DFT results

With DFT-PBE, we obtain for Ni₂PdPtSi₄ [Pm, #6] an energy of formation of -0.55 eV/atom.

Calculations on beta-lithium phosphate (+2.4% strain along [001], no Poisson relaxation) with DFT-PBEsol yield a hole mass (harmonic mean over directions) of 3.393 m_e.

Calculations on CdAlMg₁₄ [P6̄m2, #187] with PET-MAD-S 1.6 (machine-learned potential) yield a volume of 21.9 Å³/atom.

Calculations on GaBO2S [Ima2] (+3.6% shear strain between [010] and [001]) with HSE06@PBE yield a calculated band gap of 2.73 eV.

When unstrained TaPb2ScO6 (Fm-3m) is measured, the highest zone-centre phonon is 823 cm⁻¹ (single crystal, Raman scattering). With PET-OMat-S (machine-learned potential), we obtain for TaPb₂ScO₆ [Amm2, #38] ((001) in-plane biaxial strain of -1%) (remark: without LO-TO splitting) a top optical phonon of 745 cm-1.

Experimentally, SnSSe (alloy, P-3m1) has a band gap of 1.59 eV (nanostructure, diffuse reflectance). Calculations on SnSSe [P2/m, #10] (uniaxial strain ε = +3% along [001]) with B3PW91 yield a calculated band gap of 1.58 eV.

With DFT-PBEsol, we obtain for ordered ZnS₀.₅Se₀.₅ [P3m1, #156] ((112̄0) in-plane biaxial strain of +3%) a volume of 21.5 Å³/atom.

Calculations on MnHgSSe [Cm, #8] ((001) in-plane biaxial strain of +1.5%) with DFT-PBEsol yield a longest distance from Mn to its first shell of neighbours of 2.520 Å and a strain normal to the (001) plane of -1.401 %.

With PBE+D3(BJ), we obtain for TaWS2Se2 [P3m1] (+1.2% uniaxial strain along [1-100]) a lattice constant a of 3.313 Å, a lattice constant c of 24.74 Å, a density of 8.350 g/cm³, a mean distance to the nearest neighbour of 2.491 Å, a shortest distance from W to its first shell of neighbours of 2.425 Å and a longest distance from W to its first shell of neighbours of 2.556 Å.

With DFT (r2SCAN), we obtain for TaZrPb₂O₆ [P4/mmm, #123] a volume of 13.9 Å³/atom.

Experimentally, Cd2SrSb2 (P-3m1) has a volume of 30.04 Å³/atom (diffraction). Calculations on Cd₂SrSb₂ [P3̄m1, #164] with SevenNet-l3i5 (machine-learned potential) yield a volume of 31.6 Å³/atom.

In experiments on PtSe2 (P-3m1), a = 3.728, c = 5.081 Å (Cd(OH)2 type, 293 K, X-ray powder diffraction) and the density is 9.53 g/cm³. With PBE+D3(BJ), we obtain for 1T-platinum diselenide [P3̄m1, #164] a lattice constant a of 3.772 Å, a lattice constant c of 4.819 Å, a density of 9.872 g/cm³, a mean distance to the nearest neighbour of 2.526 Å, a shortest distance from Pt to its first shell of neighbours of 2.526 Å and a longest distance from Pt to its first shell of neighbours of 2.526 Å.

Calculations on AlGaNSb [Pmm2, #25] with PET-MAD-S 1.6 (machine-learned potential) (remark: without LO-TO splitting) yield a top optical phonon of 736 cm-1.

Calculations on K2FeSn2O6 [C2221] with PBE+U yield an energy of formation of -1.83 eV/atom.

Calculations on MnGeO4 [Cmmm] with LDA+U (remark: not the ground state) yield a net moment of 0.50 μB/atom.

With r2SCAN+D3(BJ)-ATM, we obtain for aluminum niobate (AlNbO₄) [P1̄, #2] an energy of formation of -2.99 eV/atom.

Calculations on NiCoRuSi₆ [P3m1, #156] (external pressure of 3 GPa) with DFT (r2SCAN) yield a volume of 13.2 Å³/atom.

Calculations on HfSnPtSe6 [P3m1] with PBE+D3(BJ) yield an energy of formation of -0.68 eV/atom.

With DFT-PBEsol, we obtain for 10H-zinc sulfide ((101̄0) in-plane biaxial strain of +1.6%, no out-of-plane cell relaxation) a mean distance to the nearest neighbour of 2.341 Å, a shortest distance from Zn to its first shell of neighbours of 2.340 Å and a longest distance from Zn to its first shell of neighbours of 2.352 Å.

In experiments on unstrained ScNbO4 (monoclinic wolframite-type, P2/c), the band gap is 4.8 eV (powder, UV-vis diffuse reflectance). Calculations on scandium niobate (ScNbO₄) [Pmn2₁, #31] (-3% strain along [001], no Poisson relaxation) with DFT (LDA) yield a calculated band gap of 2.39 eV.

With PW91, we obtain for BiCuPd₂ [P6̄m2, #187] a calculated band gap of 0.00 eV.

Calculations on HfGeSiTe₆ [P2, #3] with DFT-PBE yield a volume of 49.2 Å³/atom.

With GFN1-xTB (tight binding), we obtain for boron nitride (BN) [Fmm2, #42] (-3% strain along [010], no Poisson relaxation) an energy relative to the unstrained cell of 0.324 meV/atom and a uniaxial stress, positive in tension of -0.400 GPa.

With PET-OMat-S (machine-learned potential), we obtain for VMo3N2 [C2/m] a volume of 11.9 Å³/atom.